Calculated properties

zinc diselenide (ZnSe₂) [P3̄m1] by revPBE+D3(BJ) → electronic density of states near the Fermi level (within about 0.2 eV) 0.646 states/eV per atom, average v_F 6.906 10⁵ m/s, relative energy (pyrite phase = 0) 219.8 meV/atom
InGa3N3Sb [P3m1], -1.5% biaxial strain in the (0001) plane by rev-vdW-DF2 → electronic density of states near the Fermi level (within about 0.2 eV) 0.126 states/eV per atom, E_strain 7.034 meV/atom, average in-plane normal stress (+ tensile, − compressive) -4.715 GPa
NiCoIn [P6₃/mmc], at 8 GPa by PBE → electronic density of states near the Fermi level (within about 0.2 eV) 1.155 states/eV per atom, near-E_F spin polarization -42.01 %
Nb₄ZrCN₄ [R3m], at 7.5 GPa by LDA → electronic density of states near the Fermi level (within about 0.2 eV) 0.448 states/eV per atom
ordered PtGe₀.₅Si₀.₅ [Pmc2₁], (001) biaxial strain, ε_∥ = +1.5%, ε_⊥ = 0 by PBE → electronic density of states near the Fermi level (within about 0.2 eV) 0.264 states/eV per atom, E_strain 7.045 meV/atom, average in-plane normal stress (+ tensile, − compressive) 4.679 GPa
ordered HfSi₀.₅Ge₀.₅ [Pmma] by PBEsol → electronic density of states near the Fermi level (within about 0.2 eV) 0.337 states/eV per atom
hcp cobalt by r²SCAN → electronic density of states near the Fermi level (within about 0.2 eV) 0.792 states/eV per atom, average v_F 3.962 10⁵ m/s, near-E_F spin polarization -68.55 %, largest on-site spin moment 1.896 Bohr magnetons; vs observed: ordered moment 1.71 μB (powder, for Co)
AuHgPbP₂ [Cm], -2.4% [001] uniaxial strain by PBEsol → electronic density of states near the Fermi level (within about 0.2 eV) 0.385 states/eV per atom, E_strain -0.566 meV/atom, tension-positive uniaxial stress 0.277 GPa
HfTiS2Se2, sheet, +2% biaxial strain in its plane by PBE (remark: doubtful) → electronic density of states near the Fermi level (within about 0.2 eV) 0.076 states/eV per atom
L12 Fe3Pt [Pm-3m] by AM05 → electronic density of states near the Fermi level (within about 0.2 eV) 1.098 states/eV per atom, average v_F 2.940 10⁵ m/s, near-E_F spin polarization -64.29 %, largest on-site spin moment 2.780 Bohr magnetons; vs observed: ordered moment 2.7 μB (for Fe)
HfZr₂CN₂ [I4mm] by PBE → electronic density of states near the Fermi level (within about 0.2 eV) 0.264 states/eV per atom, isotropically averaged Drude plasma energy 6.293 eV, unscreened plasma energy in the basal plane 7.011 eV, c-axis unscreened plasma energy 4.528 eV, ⟨ρλ⟩ (orientational average) 10.72 10⁻¹⁶ Ω m², in-plane ρ_0 × λ (⊥ c) 8.797 10⁻¹⁶ Ω m²
LiZnAuSn [F4̄3m] by r2SCAN+SOC → electronic density of states near the Fermi level (within about 0.2 eV) 0.219 states/eV per atom, average v_F 10.52 10⁵ m/s
B2 CoAl [Pm-3m], +4.5% uniaxial strain along [111] by PBE → electronic density of states near the Fermi level (within about 0.2 eV) 0.438 states/eV per atom, average v_F 3.056 10⁵ m/s, E_strain 21.51 meV/atom, tension-positive uniaxial stress 12.23 GPa
NiCu3 [Fm-3m] by r²SCAN → electronic density of states near the Fermi level (within about 0.2 eV) 0.391 states/eV per atom, average v_F 6.066 10⁵ m/s
CuCdZn₂O₄ [Amm2] by PBE → electronic density of states near the Fermi level (within about 0.2 eV) 0.454 states/eV per atom, near-E_F spin polarization -63.15 %, largest on-site spin moment 0.512 Bohr magnetons
ZnCu₂SnO₄ [P4mm], at 1.5 GPa by LDA (remark: doubtful) → electronic density of states near the Fermi level (within about 0.2 eV) 0.323 states/eV per atom
MnFePt₃Ni₃ [P4̄m2], (001) biaxial strain, ε_∥ = +3%, ε_⊥ = 0 by r²SCAN → electronic density of states near the Fermi level (within about 0.2 eV) 0.441 states/eV per atom, near-E_F spin polarization -33.29 %, largest on-site spin moment 4.029 Bohr magnetons, E_strain 30.89 meV/atom, average in-plane normal stress (+ tensile, − compressive) 11.79 GPa
bcc potassium metal by PBE → electronic density of states near the Fermi level (within about 0.2 eV) 0.744 states/eV per atom, average v_F 8.272 10⁵ m/s, Hill-averaged shear modulus G_H 1.28 GPa, Hill-averaged Young's modulus 3.46 GPa, C44 2.85 GPa; vs observed: shear modulus 1.3 GPa (bcc), Young's modulus 3.4 GPa, C44 1.88 GPa (cubic, single crystal, 295 K)
InGa₂NSb₂ [I4̄m2] by PBEsol (remark: doubtful) → electronic density of states near the Fermi level (within about 0.2 eV) 0.294 states/eV per atom
ordered W₀.₅Mo₀.₅N [P3̄m1] by PBE → electronic density of states near the Fermi level (within about 0.2 eV) 0.436 states/eV per atom, average v_F 7.365 10⁵ m/s
PbSi₂ [P3m1] by PW91 → electronic density of states near the Fermi level (within about 0.2 eV) 0.102 states/eV per atom
LiAgGa₂Si₂ [P3̄m1], at 3 GPa by PBE → electronic density of states near the Fermi level (within about 0.2 eV) 0.210 states/eV per atom
MnCoNi₂ [F4̄3m] by LDA → electronic density of states near the Fermi level (within about 0.2 eV) 1.829 states/eV per atom, average v_F 1.363 10⁵ m/s, near-E_F spin polarization -36.89 %, largest on-site spin moment 2.866 Bohr magnetons
MoVSSe₃ [P3m1], biaxially strained by +2% in the (0001) plane by PBEsol → electronic density of states near the Fermi level (within about 0.2 eV) 0.368 states/eV per atom, near-E_F spin polarization -47.35 %, largest on-site spin moment 0.625 Bohr magnetons